First-principles data

Task: estimate the PBEsol result for orthorhombic RuB$_2$.
Answer: shear modulus μ 176 GPa and Young's modulus 442 GPa
When it is measured, the Young's modulus is 366 GPa (polycrystal, nanoindentation).

Q: What does RPBE give for hexagonal Zn$_5$Ca [No. 191] (remark: +3.42 eV and +3.14 eV on other faces)?
A: The C adsorption energy (RPBE) is 2.79 eV.

Task: estimate the r²SCAN+rVV10 result for a neutral O monovacancy (V$_{O}$) in monoclinic TlKO [No. 12].
Answer: vacancy-induced Δμ$_{tot}$ 0.00 μB

Q: What does r²SCAN+U give for triclinic Cu$_{20}$O$_{40}$As$_7$S [No. 1]?
A: The heat of formation is -1.08 eV/atom.